{"compound": "ZnAl6As4Se4", "space_group": "I-42m", "system": "Be on Al's site", "method": "r2SCAN+rVV10, against HSE06's band edges", "EA − EV of the dopant [eV]": 0.42, "depth of the defect's deepest level from the nearer band edge [eV]": 0.42}
{"compound": "trigonal MgV₂F₁₂ (magnesium vanadium fluoride)", "space_group": "No. 159", "method": "r2SCAN+U+rVV10", "compression modulus [GPa]": 22}
{"compound": "Zr12Sn2TaMoO32", "space_group": "Fmm2", "method": "r²SCAN", "volume [Å³ per atom]": 11.5}
{"compound": "monoclinic Rb₂CdO₂ (rubidium cadmium oxide)", "space_group": "No. 14", "method": "r²SCAN", "volume [Å³ per atom]": 21.2}
{"compound": "Mg13TeS12", "space_group": "C2/m", "system": "(001) surface", "method": "r²SCAN", "surface formation energy [J/m2]": 0.36}
{"compound": "orthorhombic CaNi₁₄FeO₁₆ (calcium nickel iron oxide)", "space_group": "No. 65", "method": "r2SCAN+U", "shear modulus [GPa]": 104, "Young modulus [GPa]": 265}
{"compound": "orthorhombic NbGe₂ (niobium germanide)", "space_group": "No. 63", "method": "r²SCAN", "volume [Å³ per atom]": 16.8}
{"compound": "monoclinic Ag₂SiS₃", "space_group": "No. 12", "method": "r2SCAN+rVV10", "total magnetic moment per atom [Bohr magnetons per atom]": 0.00}
{"compound": "Cu2NiCoTe8", "space_group": "P-3m1", "method": "r2SCAN+rVV10", "formation energy from the elements [eV atom⁻¹]": -0.07}
{"compound": "monoclinic GdMgZn₂N₁₆H₃₂Cl₈", "space_group": "No. 12", "method": "HSE", "calculated VBM–CBM gap [eV]": 1.32}
{"compound": "LiFeO2", "space_group": "C2/m", "system": "ion: Li, by: vacancy, directions: 1", "method": "r2SCAN (on a learned potential's structures, which DFT didn't relax again where its forces were small, with any size correction from that potential's own relaxations)", "diffusion barrier of lithium vacancies along the easiest route [eV]": 0.22}
{"compound": "PbAl2O4", "space_group": "Ama2", "method": "DD-r2SCANH with spin-orbit coupling", "smallest vertical gap relative to the band gap Eg, both from DD-r2SCANH [eV]": 0.09}
{"compound": "rhombohedral Zr₂Te₃ (zirconium telluride)", "space_group": "No. 148", "method": "r2SCAN+rVV10", "formation energy from the elements [eV atom⁻¹]": -1.08}
{"compound": "alpha-NaFeO₂", "method": "PBE0", "total magnetic moment per atom [Bohr magnetons per atom]": 1.25, "measured": "saturation moment per atom 1.25 μB (in a saturating field, pulsed-field magnetization to 25 T)"}
{"compound": "orthorhombic CaTbScO₄ (calcium terbium scandium oxide)", "space_group": "No. 62", "system": "O monovacancy", "method": "the study of a defect (r2SCAN, against HSE06's band edges)", "oxygen vacancy formation energy (oxygen-poor limit, EF at midgap) [eV]": -2.00}
{"compound": "orthorhombic SrB₂S₄", "space_group": "No. 66", "method": "r²SCAN", "volume [Å³ per atom]": 19.6, "measured": "SrB2S4 (R-3): volume 21.93 Å³/atom (diffraction)"}